Calculated properties

PET-OMAD-S (machine-learned potential) gives Ga4P4SZn [R3m] a volume of 20.0 Å³ per atom.
PET-OMAD-S (machine-learned potential) predicts that ClHIn [I4/mmm] (pressurized to 2 GPa) has a volume of 20.2 Å³ per atom.
PET-MAD-S 1.6 (machine-learned potential) gives GaN [R3m] (under biaxial strain of +1.6% in the (0001) plane) a volume of 11.7 Å³ per atom. When unstrained GaN (P63mc) is measured, the volume is 11.52 Å³/atom (diffraction).
DFT-HSE06 predicts that BCd2 [P-3m1] has a volume of 16.3 Å³ per atom.